First-principles data

* CsAg₂OCl [P4/mmm]: HSE calculated energy band gap 1.62 eV
* carbon dioxide [P4₂/mnm]: SevenNet-0+D3(BJ) (machine-learned potential) mean atomic volume 14.4 Å³ per atom [observed: CO2 (Pa-3): volume = 14.82 Å³/atom (150 K, diffraction)]
* HfFe₄Cu [F-43m]: HSE (remark: without LO-TO splitting) ω_max(Γ) 369 cm-1
* TiNi2Pt [P4/mmm], +1.5% biaxial strain in the (001) plane: GGA-PBEsol calculated energy band gap 0.00 eV
* Ta6WMo [I4/mmm], +0.5% biaxial strain in the (110) plane: r²SCAN ε⊥ (normal to the (110) plane) -0.558 %
* hexagonal nickel monoselenide [P6₃/mmc]: r²SCAN DOS near EF (about ±0.2 eV) 0.584 states/eV per atom, ⟨vF⟩ 4.248 10⁵ m/s, Hill-averaged shear modulus GH 24.01 GPa, E_VRH 67.70 GPa, elastic stiffness c11 172.0 GPa, elastic stiffness c12 124.0 GPa
* Ca6AlFeO2 [Fm-3m]: MGGAC (remark: doubtful) total magnetic moment per atom 0.50 μB per atom
* MgCdHg₂Te₄ [I-42m]: PET-MAD-S 1.6+D3(BJ) (machine-learned potential) elastic stiffness c44 17.43 GPa, Hill-averaged Poisson ratio 0.375, vL (polycrystal) 2.951 km/s, transverse elastic wave velocity in the polycrystal 1.322 km/s, θD^el 136.6 K
* ZrNbCN [Pmma]: GGA-PBEsol mean atomic volume 11.4 Å³ per atom
* Nb₂GeAs₃ [P-4m2]: GGA-PBEsol mean atomic volume 17.0 Å³ per atom
* GaAl₄As₂Sb₃ [I-4m2], -0.5% isotropic strain within the (001) plane: r2SCAN+D4 (remark: doubtful) me* 0.27 m_0
* Ga₅Al₃Se₅S₃ [P3m1], pressure: 6 GPa: r2SCAN+D3(BJ) orientationally averaged effective hole mass (harmonic average) 0.428 m_0
* trigonal iron thiogallate, ↑↓↑↓ spin stacking of (0001) planes: rev-vdW-DF2 a-axis lattice constant 3.623 Å, lattice parameter c 12.22 Å, D_calc 3.867 g/cm³, mean nearest-neighbor separation 2.287 Å [observed: FeGa2S4 (P-3m1): a = 3.654, c = 12.056 Å (diffraction)]
* W₃MoCu₂Al₁₀ [P4/mmm]: PET-OMat-S (machine-learned potential) mean atomic volume 14.8 Å³ per atom
* InAl₃As₃Bi [Amm2]: AK13 calculated min. direct gap 0.965 eV
* MgHg2ZnTe4 [I-4]: HSE formation energy from the elements -0.54 eV atom⁻¹
* dimercury diiodide [I4/mmm], -3% biaxial strain parallel to (001), zero out-of-plane strain: vdW-DF-cx (remark: doubtful: it relaxed to a cell whose proportions differ from the given one's by over 8%) E_strained − E_unstrained 10.79 meV per atom, average in-plane normal stress (+ tensile, − compressive) -1.952 GPa
* TaW₂Ru [Fm-3m], constrained to the TaW₂Ag lattice: GGA-PBEsol DOS near EF (about ±0.2 eV) 0.891 states/eV per atom
* InAl6Sb7 [R3]: revTPSS (remark: doubtful: it includes the strain energy of another functional's geometry) formation energy from the elements -0.08 eV atom⁻¹
* CaVSe₃ [Pnma]: OFR2 (remark: doubtful: it includes the strain energy of another functional's geometry) formation energy from the elements -1.19 eV atom⁻¹
* Pd₂PtZn₂O₈ [C2/m]: HSE12 calculated min. direct gap 3.065 eV, optical transition energy (median) 6.382 eV
* titanium(IV) oxide [P6₃/mmc], pressure: 4 GPa: Buckingham (force field) mean atomic volume 24.4 Å³ per atom [observed: TiO2 (P42/mnm) at ambient pressure: volume = 10.38 Å³/atom (diffraction)]
* Cs₂CuF₄ [I4/mmm]: GGA-PBEsol formation energy from the elements -2.26 eV atom⁻¹
* Ba3MgTa2O9 [P-3m1], at 6 GPa: HSE calculated min. direct gap 5.103 eV